DFT-HSE06 gives CaEu3Nb2O9 [P-3m1] a calculated least direct gap of 1.72 eV. DFT-HSE06 gives RbGeTaS5 [P-1] a calculated least direct gap of 1.65 eV, a calculated band gap with spin-orbit coupling of 1.63 eV and a calculated least direct gap with spin-orbit coupling of 1.63 eV. Measurements on it find a band gap of 1.92 eV (triclinic). DFT-HSE06 gives Tl2GeOS2 [P-1] a calculated least direct gap of 2.94 eV, a calculated band gap with spin-orbit coupling of 2.55 eV and a calculated least direct gap with spin-orbit coupling of 2.75 eV. DFT-r2SCAN predicts that Li6Sr3Ta2O11 [Pmma] has a calculated least direct gap of 4.86 eV and a calculated band gap with spin-orbit coupling of 4.69 eV. DFT-HSE06 gives Ruddlesden–Popper gadolinium titanium oxysulfide a calculated least direct gap of 1.98 eV. Experiment gives it an optical gap of 2.1 eV. r2SCAN+rVV10 gives C6H18Cl2N18NiO4 [P3] a calculated least direct gap of 3.52 eV. DFT-HSE06 gives Rb2AgInAs2 [Ibam] a calculated least direct gap of 0.90 eV and a calculated band gap with spin-orbit coupling of 0.78 eV. DFT-HSE06 gives BaAu2GeSe4 [I222] a calculated least direct gap of 1.04 eV, a calculated band gap with spin-orbit coupling of 1.02 eV and a calculated least direct gap with spin-orbit coupling of 1.02 eV. DFT-HSE06 predicts that Sr3AlO4F [I4/mcm] has a calculated least direct gap of 6.31 eV and a calculated band gap with spin-orbit coupling of 5.92 eV. DFT-HSE06 predicts that Na2SrPuS4 [P2/m] has a calculated least direct gap of 1.81 eV. DFT-HSE06 predicts that WMoSe2S2 [P-3m1] has a calculated least direct gap of 1.43 eV, a calculated band gap with spin-orbit coupling of 1.21 eV and a calculated least direct gap with spin-orbit coupling of 1.33 eV. When WMoSe2S2 (alloy, P63/mmc) is measured, the optical gap is 1.74 eV (nanostructure, UV-Vis absorbance). DFT-HSE06 gives pyrite-type CdSe2 a calculated least direct gap of 1.71 eV and a calculated band gap with spin-orbit coupling of 1.49 eV. DFT-HSE06 gives Ag2GeTe2S [Cmc21] a calculated least direct gap of 0.91 eV, a calculated band gap with spin-orbit coupling of 0.62 eV and a calculated least direct gap with spin-orbit coupling of 0.78 eV. DFT-HSE06 gives Ba3In2Se6 [C2/c] a calculated least direct gap of 2.79 eV and a calculated band gap with spin-orbit coupling of 2.70 eV. DFT-r2SCAN gives LiMg2ScS4 [P2/m] a calculated least direct gap of 1.71 eV. r2SCAN+rVV10 gives Tl2PaU2S6 [C2/m] a calculated least direct gap of 0.42 eV and a calculated band gap with spin-orbit coupling of 0.24 eV. r2SCAN+rVV10 gives CsNaTcI6 [P312] a calculated least direct gap of 1.47 eV and a calculated band gap with spin-orbit coupling of 1.24 eV. DFT-HSE06 predicts that BaCaTiO4 [P21/m] has a calculated least direct gap of 5.74 eV and a calculated band gap with spin-orbit coupling of 5.69 eV. DFT-HSE06 gives Ca2Cd2As3 [C2/m] a calculated least direct gap of 0.98 eV and a calculated band gap with spin-orbit coupling of 0.90 eV. DFT-HSE06 predicts that TlCdFeF6 [P-31c] has a calculated least direct gap of 3.96 eV and a calculated band gap with spin-orbit coupling of 3.90 eV. DFT-HSE06 predicts that Na2GaBSe4 [I-4] has a calculated least direct gap of 3.11 eV and a calculated band gap with spin-orbit coupling of 3.07 eV. DFT-HSE06 predicts that KTl2SeF [P21/m] has a calculated least direct gap of 2.19 eV, a calculated band gap with spin-orbit coupling of 1.49 eV and a calculated least direct gap with spin-orbit coupling of 2.05 eV. DFT-HSE06 gives manganese metasilicate (MnSiO3) [C2/c] a calculated least direct gap of 4.40 eV. DFT-HSE06 predicts that double perovskite Sr2YbSbO6 has a calculated least direct gap of 5.04 eV.